* ordered Si0.5Ge0.5 (P2_1/m), (001) biaxial strain ε = -1.2% (a {110} plane of the underlying cubic structure): AM05 calculated largest energy gap near the Fermi level 0.331 eV, calculated ε(lowest unoccupied) − ε(highest occupied) 0.331 eV [experimental value: Si0.5Ge0.5 (alloy, amorphous): optical gap = 1.45 eV (film, hydrogenated a-Si,Ge:H, about 50 at.% Ge, glow discharge, Tauc plot)]
* zinc-blende gallium phosphide, neutral gallium interstitial (Ga_i), 32-atom host supercell: PBEsol calculated largest energy gap near the Fermi level 0.576 eV, calculated ε(lowest unoccupied) − ε(highest occupied) 0.000 eV [experimental value: undoped GaP (zincblende, F-43m): band gap = 2.27 eV (300 K, indirect)]
* chalcopyrite lithium gallium telluride (I-42d), substitutional aluminum on the gallium site (Al_Ga), on 1 of 10 sublattice sites: PBE0@PBE calculated largest energy gap near the Fermi level 3.117 eV, calculated ε(lowest unoccupied) − ε(highest occupied) 3.117 eV [experimental value: undoped LiGaTe2 (chalcopyrite, I-42d): band gap = 2.31 eV]
* GeBiSbTe4, neutral Te vacancy (next to 3 Bi and 3 Ge) in a sheet, 28-atom cell: PBEsol calculated largest energy gap near the Fermi level 0.264 eV, calculated ε(lowest unoccupied) − ε(highest occupied) 0.050 eV
* Ba2ZrSnO6 (P4/mmm), substitutional phosphorus on the oxygen site (P_O) (next to 2 Zr), on 1 of 24 sublattice sites: LDA calculated largest energy gap near the Fermi level 0.356 eV, calculated ε(lowest unoccupied) − ε(highest occupied) 0.000 eV [experimental value: undoped BaZr0.5Sn0.5O3 (alloy, Pm-3m): band gap = 4.2 eV (UV-vis diffuse reflectance at room temperature)]
* beryllium iodide (C2/c): PBE+D3(BJ) calculated largest energy gap near the Fermi level 3.802 eV, calculated ε(lowest unoccupied) − ε(highest occupied) 3.802 eV
* hexagonal GST, neutral germanium interstitial (Ge_i), 36-atom host supercell: rVV10 calculated largest energy gap near the Fermi level 0.367 eV, calculated ε(lowest unoccupied) − ε(highest occupied) 0.000 eV [experimental value: undoped Ge2Sb2Te5 (hexagonal, P-3m1): optical gap = 0.5 eV]
* wurtzite beryllium telluride, neutral vacancy on the beryllium sublattice (V_Be), 48-atom host supercell: HSE06 calculated largest energy gap near the Fermi level 2.363 eV, calculated ε(lowest unoccupied) − ε(highest occupied) 0.000 eV, highest spin magnetic moment among all atomic sites 0.168 μ_B [experimental value: undoped BeTe (zinc blende, F-43m): band gap = 2.8 eV (300 K, indirect, optical reflection)]
* ordered ZrSnS1.5Se2.5 (P1), neutral sulfur on the selenium site (S_Se) (site 1 of 5), 24-atom host supercell: HSEsol calculated largest energy gap near the Fermi level 1.010 eV, calculated ε(lowest unoccupied) − ε(highest occupied) 1.010 eV
* Ba2HfPbO6 (P4/mmm), substitutional nickel on the lead site (Ni_Pb), on 1 of 4 sublattice sites: PBEsol (remark: doubtful) calculated largest energy gap near the Fermi level 0.599 eV, calculated ε(lowest unoccupied) − ε(highest occupied) 0.599 eV
* Mg2SSe (R3m), Cl substituting for Se (site 1 of 2), 1 in 8: optB86b-vdW calculated largest energy gap near the Fermi level 2.421 eV, calculated ε(lowest unoccupied) − ε(highest occupied) 0.000 eV
* Al3As2Sb (P3m1), neutral As-on-Sb antisite, 54-atom cell: HSE06 calculated largest energy gap near the Fermi level 1.554 eV, calculated ε(lowest unoccupied) − ε(highest occupied) 1.554 eV
* ordered Mg0.5Cd0.5In2S4 (F-43m): r2SCAN calculated largest energy gap near the Fermi level 2.091 eV, calculated ε(lowest unoccupied) − ε(highest occupied) 2.091 eV
* Al2TaNbO8 (Cm), Cd substituting for Al (site 1 of 2), 1 in 6: r2SCAN+D3(BJ)-ATM calculated largest energy gap near the Fermi level 3.390 eV, calculated ε(lowest unoccupied) − ε(highest occupied) 0.487 eV
* Al2CS (R3m), under -2% of biaxial strain in the (0001) plane (on the ordered crystal's own axes): PBE0@PBE calculated largest energy gap near the Fermi level 2.279 eV, calculated ε(lowest unoccupied) − ε(highest occupied) 2.279 eV
* GeSi2O6 (C2), substitutional indium on the silicon site (In_Si), on 1 of 8 sublattice sites: PBE calculated largest energy gap near the Fermi level 3.864 eV, calculated ε(lowest unoccupied) − ε(highest occupied) 0.041 eV